Compound; Space group; System; Method; Theoretical VBM–CBM gap [eV]; expt.
MnCoNi10; C2/m; -; HSEsol; 0.0; -
GaAl4P5; I-4; at the lattice parameters of GaAl4As5; PBEsol+D3(BJ); 1.7; -
RbNaZnS2; C2/c; -; DSH; 4.5; -
Lu4O4H3F; Pm; -; HSE06; 4.5; -
CoRuPd4Al6; I4/mmm; -; HSE06; 0.0; -
MgZn2O3; P3m1; at a pressure of 20 GPa; PBE0; 4.0; MgZn2O3 (alloy, P63mc): band gap 3.99 eV (film, optical transmission)
Sc3Pd2Ni; P4/mmm; -1% axial strain in the [110] direction; HSE06; 0.0; -
CdInAlO4; Imma; -; PBEsol; 1.5; -
GdIr2Si2; I4/mmm; -2% equibiaxial strain in (001); HSE06; 0.0; -
ZrPtZn; P-62m; -; HSE06; 0.0; -
half-Heusler ScPtSb; -; -1% equibiaxial strain in (110); PBEsol; 0.6; -
SnSi2; P2/m; -; HSE06; 0.5; -
Pb3SnS4; R-3m; -1.2% equibiaxial strain in (0001); HISS; 0.4; -
Mg4Zn2S4TeSe; Cm; sheared by +3% between the [001] and [010] axes; HSE06; 3.5; -
AgMg2AlTe4; I-42m; at a pressure of 1.5 GPa; DD-RSH-CAM; 3.2; -
KN3; R-3m; +2.25% shear strain between [1-100] and [11-20]; HSE06; 5.4; -